Computed values

According to HSE06, KCuZrS3 (Cmcm, no. 63) has a theoretical energy gap of 1.54 eV. In the lab, it shows a band gap of 1.4 eV (powder, diffuse reflectance). At the HSE06 level, Ca5Sn2As6 (Pbam, no. 55) shows a theoretical energy gap of 0.81 eV.